DFT results

Calculations on AlInSe₃ (space group No. 36) with r2SCAN+rVV10 yield an atomic volume of 25.7 Å3/atom.
With r2SCAN+U+rVV10, we obtain for Fe₃S₂Cl₅ (space group No. 44) a K0 of 20 GPa.
Calculations on TiCu3Au2 (space group Cmcm) with DFT (r2SCAN) yield a density of 12.31 g/cm³, a formation energy ΔEcp relative to the most competing phases of 110 meV/atom, a cohesive energy Ec of 4.00 eV per atom and a DOS at EF of 0.50 per eV per atom.
Calculations on Sn₃NiCo₃Zr₃ (space group No. 156) with DFT (r2SCAN) yield a magnetization M of 0.00 μ_B/atom.
With DFT (r2SCAN), we obtain for cobalt disulfide (space group No. 205) a density of 4.84 g/cm³, a formation energy ΔEcp relative to the most competing phases of -29 meV/atom, a cohesive energy Ec of 4.01 eV per atom and a DOS at EF of 0.32 per eV per atom. In experiments on it, the density is 4.8213 g/cm³ (cattierite, X-ray density).
With DFT-PBEsol, we obtain for SrLaFeTiSiN3 (space group P4/nmm) a shear modulus of elasticity of 54 GPa and a modulus of elasticity of 145 GPa.
With r2SCAN+rVV10, we obtain for InSiPS2 (space group Cc) a density of 3.47 g/cm³, a formation energy ΔEcp relative to the most competing phases of 76 meV/atom and a cohesive energy Ec of 3.95 eV per atom.
With DFT (r2SCAN), we obtain for 4H-germanium an atomic volume of 22.8 Å3/atom. Experiment gives Ge (Fd-3m) a volume of 22.63 Å³/atom (diffraction).
With DFT (r2SCAN), we obtain for Al₂ZnSrS₅ (space group No. 33) a ΔHf of -1.44 eV per atom.
With DFT (r2SCAN), we obtain for Mn₄LuSi₂ (space group No. 136) a shear modulus of elasticity of 63 GPa and a modulus of elasticity of 148 GPa.
With DFT (r2SCAN), we obtain for Fe₂Ni₂BaN₄ (space group No. 11) a ΔHf of -0.27 eV per atom.
With r2SCAN+rVV10, we obtain for CoGeMoSe6 (space group Pca21) (remark: the magnetic order is undecided) a magnetization M of 0.11 μ_B/atom.
With DFT (r2SCAN), we obtain for TiGe₂N₄ (space group No. 74) a K0 of 242 GPa.
With DFT (r2SCAN), we obtain for Mg3MoN4 (space group Fmm2) a calculated lowest direct bandgap of 1.64 eV.
With r2SCAN+rVV10, we obtain for GaLa₃P₄ (space group No. 31) a density of 4.88 g/cm³, a formation energy ΔEcp relative to the most competing phases of 55 meV/atom, a cohesive energy Ec of 5.18 eV per atom and a DOS at EF of 0.04 per eV per atom.
With DFT (r2SCAN), we obtain for Y₂LaH₆ (space group No. 71) a ΔHf of -0.76 eV per atom.
With DFT (r2SCAN), we obtain for Fe9Co4 (space group I4/m) a magnetization M of 2.46 μ_B/atom.
With DFT (r2SCAN), we obtain for Ge₂IrO₆ (space group No. 15) a ΔHf of -1.32 eV per atom.
Calculations on Al₃RhY₂LaSi₂ (space group No. 38) with a learned potential, on a structure that the potential relaxed and DFT didn't yield a MLIP-relaxed volume (no DFT relaxation) of 19.88 Å3/atom, a MLFF formation energy E_form of the MLFF-optimised structure without DFT re-optimisation of -0.853 eV per atom and a ΔE_MLIP vs. competing phases (MLIP-relaxed, not DFT-relaxed) of 18 meV/atom.
With DFT-PBEsol, we obtain for Ga₄ZnMnTi₂ (space group No. 123) a largest atomic magnetic moment of 2.06 μB, a magnetic polarization J of 0.00 T, a Fermi-level spin polarization magnitude of 0.00 % and a FM stabilisation energy against the most favourable competing order of -32 meV per magnetic atom.
With r2SCAN+U, we obtain for CrP₂O₇ (space group No. 4) a ΔHf of -2.30 eV per atom.
With r2SCAN+rVV10, we obtain for the (123̄2) surface of Rb₃SbTe₃Se (space group No. 160) an E_surf of 0.35 J/m².
Calculations on Bi₂SiS₅ (space group No. 2) with r2SCAN+rVV10 yield a density of 4.64 g/cm³ and a cohesive energy Ec of 3.66 eV per atom.
Calculations on MoIn₂O₅ (space group No. 62) with r2SCAN+U yield a magnetization M of 0.00 μ_B/atom.